Crystal & Symmetry & Method & V/N [A^3/atom] & measured \\
\hline
SnPtS$_2$Te$_2$ & #156 & PBE+D3(BJ) & 22.9 & - \\
K$_2$Zn$_6$O$_7$ & #136 & r2SCAN meta-GGA & 13.0 & K2Zn6O7 (P42nm): volume 13.20 Å³/atom (diffraction) \\
ordered SnS$_{1.5}$Te$_{0.5}$ & #166 & MACE-MPA-0+D3(BJ) (machine-learned potential) & 25.0 & - \\
chalcopyrite MgSnAs$_2$ & - & DFT (PBEsol) & 27.6 & - \\
ordered Si$_{0.875}$Ge$_{0.125}$ & #215 & DFT (PBEsol) & 20.4 & - \\
3C-AlN & - & DFT (PBEsol) & 10.5 & AlN (P63mc): volume 10.43 Å³/atom (diffraction) \\
rock-salt GeC & - & GFN1-xTB (tight binding) & 10.6 & - \\
NbP & #109 & MACE-MPA-0 (machine-learned potential) & 15.5 & - \\
alpha-quartz SiO$_2$ & - & rigid-ion Morse (force field) & 12.7 & volume 12.58 Å³/atom (298 K, diffraction) \\
LiAuCuIn & #216 & DFT (PBEsol) & 15.2 & - \\
spinel ZnIn$_2$O$_4$ & - & DFT-LDA & 12.3 & - \\
Y3AlN4 & R-3m & PET-OMat-S+D3(BJ) (machine-learned potential) & 12.8 & - \\